First-principles data

* FeCuSr2O3Se in P4/nmm: PBEsol density 5.847 g/cm³, mean distance to the nearest neighbour 2.208 Å, lattice constant a 3.882 Å, lattice constant c 15.89 Å, mean distance from the Sr site to its first shell of neighbours 2.511 Å; vs lab value: a = 3.938, c = 15.971 Å (300 K, synchrotron powder X-ray diffraction)
* chalcopyrite magnesium silicon nitride, +2.4% biaxial strain in the (001) plane, other dimensions held: PBEsol mean distance to the nearest neighbour 1.867 Å, shortest distance from Si to its first shell of neighbours 1.774 Å, longest distance from Si to its first shell of neighbours 1.774 Å
* YZr4TiGe4 in P4/m: PBEsol volume 19.0 Å³ per atom
* Li5HF4 in R-3m: PET-MAD-S 1.6 (machine-learned potential) formation energy -2.65 eV per atom
* CrV2CN2 in I4/mmm, on the lattice of CrNb2CN2: PBEsol mean distance to the nearest neighbour 1.997 Å, mean distance from the V site to its 6 nearest neighbours 2.191 Å
* C28H20F4N6 in P21/m, at 1.5 GPa: r2SCAN+D3(BJ) (remark: without LO-TO splitting) highest zone-center phonon 3506 cm⁻¹
* Ir3Fe in Pm-3m, on the lattice of UIr3: r2SCAN elastic Debye temperature 291.6 K
* Al3MnNi2Y3 in P-62m: SevenNet-0 (machine-learned potential) lowest optical phonon at the zone centre (negative if imaginary) 88.10 cm⁻¹
* BiYSr2O2Te3 in Cm, -1.2% biaxial strain in the (001) plane: HSE06 volume 27.5 Å³ per atom
* BiTlCl6 in R-3m: HSE06 density 3.721 g/cm³, mean distance to the nearest neighbour 2.660 Å, lattice constant a 7.069 Å, lattice constant c 19.37 Å, mean distance from the Tl site to its 12 nearest neighbours 3.960 Å
* Ga2Ir4Mg4SiGe in I4mm: PET-OMat-S (machine-learned potential) (remark: without LO-TO splitting) highest zone-center phonon 341 cm⁻¹
* Sn3Cd5 in P4/mmm, on the lattice of In5Sn3: HSE06 (remark: doubtful: it relaxed to a cell whose proportions differ from the given one's by over 8%) computed band gap 0.00 eV
* Ni3Mo in Pmmn, +2.4% biaxial strain in the (001) plane: r2SCAN volume 11.9 Å³ per atom; vs lab value: unstrained Ni3Mo (Pmmn): volume 11.90 Å³/atom (diffraction)
* rhodochrosite (manganese(II) carbonate) in R-3c, +2% uniaxial strain along [0001], other dimensions held: r2SCAN mean distance to the nearest neighbour 1.474 Å, shortest distance from O to its first shell of neighbours 1.293 Å, longest distance from O to its first shell of neighbours 1.293 Å
* MgBH5 in C2/c: r2SCAN volume 8.7 Å³ per atom
* Al2Pt4MnCr in P4/mmm, on the lattice of CrMnRh4Al2: PBEsol density of states within about 0.2 eV of the Fermi level 0.648 states/eV per atom, spin polarisation near the Fermi level 8.00 %, largest spin moment on one atom 3.531 μB, orbital moment of the most magnetic element 0.022 μB
* Sc4Ag2CuAl in R-3m: PBEsol formation energy -0.32 eV per atom
* Pd2PtGa2 in C2: HSE06 density of states within about 0.2 eV of the Fermi level 0.160 states/eV per atom
* Ga3PAs2 in Immm: MACE-MPA-0 (machine-learned potential) formation energy -0.07 eV per atom
* Bi2Sr4S in I4/mmm: MACE-MPA-0 (machine-learned potential) shear modulus (Hill average) 10.49 GPa, Young's modulus (Hill average) 27.71 GPa, elastic constant C11 59.77 GPa, elastic constant C12 4.50 GPa, elastic constant C13 11.40 GPa, elastic constant C33 58.76 GPa
* beta-gallium(II) sulfide in P63/mmc, +1.5% uniaxial strain along [11-20], other dimensions held: HSE06+D3 computed smallest direct gap 2.630 eV, hole mass (harmonic mean over directions) 0.551 m_e, energy relative to the unstrained cell 1.697 meV/atom, uniaxial stress, positive in tension 1.791 GPa; vs lab value: unstrained GaS (P63/mmc): smallest direct gap 3.05 eV
* Al4GaBP6 in Cm: MACE-MPA-0 (machine-learned potential) elastic Debye temperature 482.7 K
* Sn3Ge3Se2Te4 in Cm: SCAN (remark: doubtful: it includes the strain energy of another functional's geometry) formation energy -0.17 eV per atom
* SrSbO3 in C2/m: mTASK (remark: doubtful) hole mass (harmonic mean over directions) 0.773 m_e
* PbInTlCaCl6 in R3: HSE06 density 3.951 g/cm³, mean distance to the nearest neighbour 2.864 Å, lattice constant a 7.673 Å, lattice constant c 19.27 Å, mean distance from the Cl site to its 4 nearest neighbours 3.044 Å
* stannite Cu2CdGeSe4 in I-42m, -4.5% biaxial strain in the (100) plane, other dimensions held: r2SCAN0 computed smallest direct gap 1.979 eV; vs lab value: unstrained Cu2CdGeSe4 (α, stannite type, I-42m): band gap 1.2 eV
* C8H10N2O6 in P1, +1.2% uniaxial strain along [100]: r2SCAN+D3(BJ) lattice constant a 4.888 Å, lattice constant b 5.276 Å, lattice constant c 9.432 Å, density 1.637 g/cm³, mean distance to the nearest neighbour 1.101 Å, shortest distance from H to its first shell of neighbours 0.978 Å; vs lab value: C8H10N2O6 (P1): a = 4.918, b = 5.49, c = 9.532 Å (293 K, X-ray diffraction, on the paper's own axes)
* ZnNiSi6N6 in Fm-3m: B3PW91 computed band gap 1.73 eV
* KBrI6 in R-3m: r2SCAN (remark: doubtful: it relaxed to a cell whose proportions differ from the given one's by over 8%) computed band gap 1.35 eV
* silver orthophosphate in P-43n, +2.25% biaxial strain in the (001) plane: PBE0 onset of strong absorption (10 per μm) 5.214 eV, reflectance at 589 nm 9.151 %, refractive index at 589 nm 1.867, extinction coefficient at 589 nm 0.000, refractive index at 193 nm 2.206, extinction coefficient at 193 nm 0.295; vs lab value: unstrained Ag3PO4 (cubic H2_1, P-43n): refractive index 1.975 (at 589 nm)
* ZnTl2F4 in I4/mmm, -1% biaxial strain in the (001) plane: r2SCAN volume 16.5 Å³ per atom
* ScKTe2 in R-3m: PBEsol lowest optical phonon at the zone centre (negative if imaginary) 92.75 cm⁻¹